DFT results

HSE06 hybrid DFT predicts that MgIn2HfO6 (space group R3) (under uniaxial strain of -4.5% in the [11-20] direction) has a lowest optical phonon at the zone centre (negative if imaginary) of 121.5 cm⁻¹.
GGA-PBEsol predicts that ordered BaLuAgSe0.5S2.5 (space group Cm) has a hole mass (harmonic mean over directions) of 0.455 m_e, a shear modulus (Hill average) of 30.34 GPa, a Young's modulus (Hill average) of 78.49 GPa, a Poisson's ratio (Hill average) of 0.294 and a longitudinal speed of sound in a polycrystal of 4.045 km/s.
HSE06 hybrid DFT predicts that Ga4AlInN4SbP (space group Cm) has a volume of 15.1 Å³/atom.
r2SCAN meta-GGA gives Ba2SrO3 (space group Immm) (-3% uniaxial strain along [010]) a volume of 19.6 Å³/atom.
GAM predicts that ordered Sn0.5Si0.5O2 (space group I-4) (+4.5% (001) biaxial strain) has a volume of 19.2 Å³/atom.
GGA-PBEsol predicts that LaTiPd2 (space group P4/mmm) (same cell size and shape as LaScPd2) has a resistivity times mean free path, ρλ (along c) of 13.37 10⁻¹⁶ Ω m².
optB88-vdW predicts that SrPbCu2O2S2 (space group P3m1) has a volume of 18.5 Å³/atom.
r2SCAN meta-GGA gives ordered AgZn0.5Cd0.5 (space group I-4m2) a computed band gap of 0.00 eV.
PET-OMat-S (machine-learned potential) gives CaCdGe (space group P4/nmm) (same cell size and shape as CaMgGe) a lowest optical phonon at the zone centre (negative if imaginary) of 79.04 cm⁻¹.
When unstrained CrSiTe3 (layered rhombohedral R-3) is measured, the band gap is 0.4 eV (single crystal, 300 K, UV-visible absorption). HSE06+D3(BJ) predicts that CrSiTe3 (space group R-3) (under uniaxial strain of +1.6% in the [1-100] direction) has a computed band gap of 0.83 eV.
SevenNet-l3i5 (machine-learned potential) predicts that ordered Cd0.8Mg0.2Se (space group R-3m) has a volume of 23.2 Å³/atom.
r2SCAN meta-GGA gives WMnFeAl (space group F-43m) (biaxially strained by +2% in the (001) plane, cell otherwise fixed) a lowest optical phonon at the zone centre (negative if imaginary) of 170.5 cm⁻¹.